compound; space group; system; method; remark; result; measured
SiSn; P2/c; -; LDA; -; computed band gap Eg 0.00 eV; -
Pb3SnTe4; P4/mmm; -; GFN1-xTB (tight binding); -; average volume per atom 28.9 A^3/atom; -
Ti3Co3GeSi2; P-62m; -; PET-OMat-S (machine-learned potential); -; formation enthalpy -0.71 eV atom⁻¹; -
MgZn2Te3; P-4m2; shear strain of +2.25% between the [100] and [001] directions; PBE; -; directionally averaged hole effective mass (harmonic mean) 0.300 m_0; -
Sc2GaAlO6; P-6m2; [0001] axis strained uniaxially by +0.8%; PBEsol; -; computed minimum vertical band gap 3.312 eV; -
CoPd3Bi4; Cmc21; -; PBE; -; formation enthalpy -0.12 eV atom⁻¹; -
cubic SrTiO3; -; -; rev-vdW-DF2; without LO-TO splitting; highest phonon wavenumber at q = 0 (without LO–TO splitting) 508 cm⁻¹; highest zone-centre phonon 546 cm⁻¹ (cubic perovskite, earlier experimental reports)
α-NiS; P63/mmc; -1.5% uniaxial strain along [1-100]; PBE; -; "lattice parameter a 3.420 Å; length of lattice vector c 5.203 Å; crystal density 5.647 g/cc; average nearest-neighbor distance 2.354 Å; d_min(Ni–first shell) 2.354 Å; maximum distance from Ni to its first-shell neighbors 2.602 Å"; "unstrained NiS (NiAs type, P63/mmc): density 5.5 g/cm³; unstrained NiS (β, B8, P63/mmc): a = 3.42, c = 5.3 Å"
InGa2AsSb2; Cm; +0.8% uniaxial strain along [100]; MACE-MPA-0+D3(BJ) (machine-learned potential); -; "E(ε) − E(0) 0.444 meV atom⁻¹; uniaxial stress (tension positive) 0.619 GPa"; -
Ba2TiSnO6; P4/mmm; -; SCAN; -; directionally averaged hole effective mass (harmonic mean) 1.163 m_0; -
B6P; R-3m; at a pressure of 6 GPa; PBE; -; average volume per atom 8.5 A^3/atom; -
Ba3HfTi2O9; Cmm2; -; PBEsol; -; computed minimum vertical band gap 2.414 eV; -
ZrC; Fm-3m; on the lattice of TaC; PW91; -; electronic density of states near the Fermi level (within about 0.2 eV) 0.136 states/eV per atom; -
HFeO2; P-1; -; LDA (VWN); -; net magnetization 0.00 Bohr magnetons per atom; -
Co2Cu2Al; I4/mmm; -; PBEsol; -; net magnetization 0.29 Bohr magnetons per atom; -
K2S2O4ClF; Pm; -3% uniaxial strain along [100]; r2SCAN; doubtful; directionally averaged hole effective mass (harmonic mean) 0.526 m_0; -
Sr2ZrRuO6; I4/m; +0.5% uniaxial strain along [100]; MACE-MPA-0 (machine-learned potential); -; "E(ε) − E(0) 0.161 meV atom⁻¹; uniaxial stress (tension positive) 0.766 GPa"; -
ScInN2; Pm; -; HSE06; -; computed band gap Eg 2.65 eV; -
Mn3Se2; P4mm; -; PET-OMat-S (machine-learned potential); -; lowest q = 0 optical phonon frequency ν_opt (minus sign if imaginary) 91.01 cm⁻¹; -
SnO2; P42/nmc; -; r2SCAN+rVV10; -; average volume per atom 11.2 A^3/atom; SnO2 (P42/mnm): volume 11.91 Å³/atom (diffraction)
Cd2SSe; R-3m; (0001) biaxial strain, ε∥ = +1.6%, ε⊥ = 0; PBEsol; doubtful: the average over energy may be far from the value at the Fermi level itself, and can even change the other way; electronic density of states near the Fermi level (within about 0.2 eV) 0.133 states/eV per atom; -
KNbO3; Pm-3m; (110) plane strained biaxially by -2.25%; SevenNet-0+D3(BJ) (machine-learned potential); -; lowest q = 0 optical phonon frequency ν_opt (minus sign if imaginary) -189.6 cm⁻¹; -
CuBiCl4; Cmmm; -; PBE; without LO-TO splitting; highest phonon wavenumber at q = 0 (without LO–TO splitting) 267 cm⁻¹; -
Pb2GeS2Se; P3m1; -; revPBE; -; computed minimum vertical band gap 0.668 eV; -